Computed values

1. CaMgPuO6 [P-31c]: HSE06 hybrid DFT theoretical band gap 2.26 eV
2. Mn₃B [Cmcm, no. 63]: r2SCAN meta-GGA theoretical band gap 0.00 eV
3. In3GaBi2 [Pmc21]: HSE06 hybrid DFT theoretical band gap 0.00 eV
4. La₃TiAl₈ [R3m, no. 160]: r2SCAN meta-GGA theoretical band gap 0.00 eV
5. VRh₆Pt [P4/mmm, no. 123]: r2SCAN meta-GGA theoretical band gap 0.00 eV
6. Ag₂Sc₂NpSe₆ [C2/m, no. 12]: HSE06 hybrid DFT theoretical band gap 1.77 eV
7. ScGe₂TaO₈ [I-4m2, no. 119]: r2SCAN meta-GGA theoretical band gap 4.36 eV
8. Cs₃HBr₂ [P-3m1, no. 164]: r2SCAN+rVV10 theoretical band gap 3.39 eV
9. CaB₂S₃O₁₃ [P2₁/m, no. 11]: HSE06 hybrid DFT theoretical band gap 8.58 eV
10. La₂Ni₄AsP₃ [P-4m2, no. 115]: HSE06 hybrid DFT theoretical band gap 0.00 eV
11. Li₂CoO₃ [C2/m, no. 12]: HSE06 hybrid DFT theoretical band gap 2.82 eV
12. BaPbSi₂O₆ [Cmcm, no. 63]: HSE06 hybrid DFT theoretical band gap 5.14 eV
13. Tl₃Cr₂SbSe₆ [C2/m, no. 12]: HSE06 hybrid DFT theoretical band gap 0.09 eV
14. C₁₆H₁₃BN₂ [P2₁, no. 4]: r2SCAN+rVV10 theoretical band gap 2.25 eV
15. ZnScGaO4 [R3m]: HSE06 hybrid DFT theoretical band gap 4.21 eV
16. RbLi₂AsI₆ [R-3, no. 148]: HSE06 hybrid DFT theoretical band gap 3.35 eV
17. Fe3GaN [R-3m]: r2SCAN meta-GGA theoretical band gap 0.00 eV
18. Y₂Br₂Cl [C2/m, no. 12]: HSE06 hybrid DFT theoretical band gap 1.21 eV
19. Fe6Ni5Pd [Cmmm]: HSE06 hybrid DFT theoretical band gap 0.00 eV
20. TlBeScS₃ [Cmcm, no. 63]: HSE06 hybrid DFT theoretical band gap 2.66 eV
21. Li₅H₄F [R-3m, no. 166]: HSE06 hybrid DFT theoretical band gap 4.71 eV
22. Al₃O₃N [Pnma, no. 62]: HSE06 hybrid DFT theoretical band gap 5.89 eV
23. Ca₅Sn₂As₆ [Pbam, no. 55]: HSE06 hybrid DFT theoretical band gap 0.80 eV
24. Na3LiNp2N6 [C2/m]: r2SCAN meta-GGA theoretical band gap 0.74 eV
25. BaFe₂GeN₂ [P2₁/m, no. 11]: HSE06 hybrid DFT theoretical band gap 0.19 eV
26. ZrNiRuGa [F-43m, no. 216]: r2SCAN meta-GGA theoretical band gap 0.00 eV
27. EuHgGeSe₄ [Ama2, no. 40]: HSE06 hybrid DFT theoretical band gap 1.52 eV; vs experimental value: band gap 1.97 eV (UV-vis-NIR diffuse reflectance)
28. Sr₆Au₅As [Immm, no. 71]: HSE06 hybrid DFT theoretical band gap 0.00 eV
29. K₂YbMgP₂ [P-4m2, no. 115]: r2SCAN+rVV10 theoretical band gap 0.40 eV
30. CaMnZnH₆ [P6₃/mmc, no. 194]: r2SCAN meta-GGA theoretical band gap 0.50 eV
31. CaGeIrO₅ [C2/c, no. 15]: HSE06 hybrid DFT theoretical band gap 1.52 eV
32. V2Cr2Mn [Cmcm]: r2SCAN meta-GGA theoretical band gap 0.00 eV